DFT results

crystal, space group, method, volume [Å³/atom], lab value
YFe4Ge2, "P4_2/mnm, #136", r2SCAN, 15.2, -
TlPa3O8, "R-3m, #166", r2SCAN+rVV10, 14.9, -
Li2Ca2SbAs, Pmc21, r2SCAN+rVV10, 22.4, -
Cu2AsO4, "I4_1/amd, #141", r2SCAN, 11.3, -
LaN4, I41/amd, r2SCAN+rVV10, 19.0, -
RbLiSe, "P4/nmm, #129", r2SCAN+rVV10, 26.0, -
Co7MnAu8O16, "C2/m, #12", r2SCAN+U, 11.2, -
Be13Al2Si13P28, "P1, #1", LAK, 17.2, -
Cs4Zn3As2S2, "C2/m, #12", HSE06+D3, 28.6, -
K6Ba2Pt15, "R-3m, #166", r2SCAN, 20.9, -
Zr2Ni7, "Fmmm, #69", r2SCAN, 12.7, Zr2Ni7 (C2/m): volume 12.76 Å³/atom (diffraction)
B2 TiCo, -, r2SCAN, 13.3, -
Sc4Ti2C4NBr, P-3m1, r2SCAN, 12.9, -
LiNi16Si24Te8, "R-3m, #166", r2SCAN, 16.2, -
LaIn3, "Pm-3m, #221", MS2, 26.2, -
Ba5Sb4Te3, "C2/m, #12", r2SCAN+rVV10, 41.0, -
H6SiC2P2O6, "R-3, #148", r2SCAN+rVV10, 10.5, -
CuGe6Te7, "R-3, #148", r2SCAN+rVV10, 28.4, -
MgNi2As2, "I4/mmm, #139", r2SCAN+rVV10, 15.2, -
PbTe, "P6_3/mmc, #194", r2SCAN+rVV10, 42.4, PbTe (Fm-3m): volume 33.73 Å³/atom (diffraction)
Mg2Sn7Te10, "R-3m, #166", r2SCAN, 33.2, -
Ba2ZnWO6, "Fm-3m, #225", HSE06, 13.4, volume 13.37 Å³/atom (diffraction)
Li2Te7, P-3m1, r2SCAN+D4, 29.4, -
Zr7Tl2C6, "R-3m, #166", r2SCAN, 15.3, -